Simulation summary

Si$_4$C$_3$Ge in Pmm2, at 2 GPa; GFN1-xTB (tight binding); cell volume per atom: 14.2 Å³ per atom
La$_2$CoO$_4$ in I4/mmm; SevenNet-l3i5 (machine-learned potential); cell volume per atom: 13.9 Å³ per atom [expt.: La2CoO4 (Cmce): volume 13.50 Å³/atom (diffraction)]
SrCaZr$_2$O$_6$ in I-42m; MS2; cell volume per atom: 13.5 Å³ per atom
RuPtCu2Al8 in C222, under biaxial strain of -2.25% in the (001) plane; r2SCAN; cell volume per atom: 14.7 Å³ per atom
Ag$_2$InGaS$_4$ in I-4, -1.6% uniaxial strain along [001]; PBE+D3(BJ); cell volume per atom: 22.8 Å³ per atom
LaRu2Ge2 in I4/mmm, -2% biaxial strain in the (110) plane; PBE; cell volume per atom: 18.8 Å³ per atom
niccolite (nickel arsenide), at 5 GPa; PET-MAD-S 1.6 (machine-learned potential); cell volume per atom: 13.6 Å³ per atom [expt.: NiAs (P63/mmc) at ambient pressure: volume 14.07 Å³/atom (diffraction)]
rock-salt TiC in Fm-3m; SCAN; cell volume per atom: 10.1 Å³ per atom [expt.: volume 10.13 Å³/atom (diffraction)]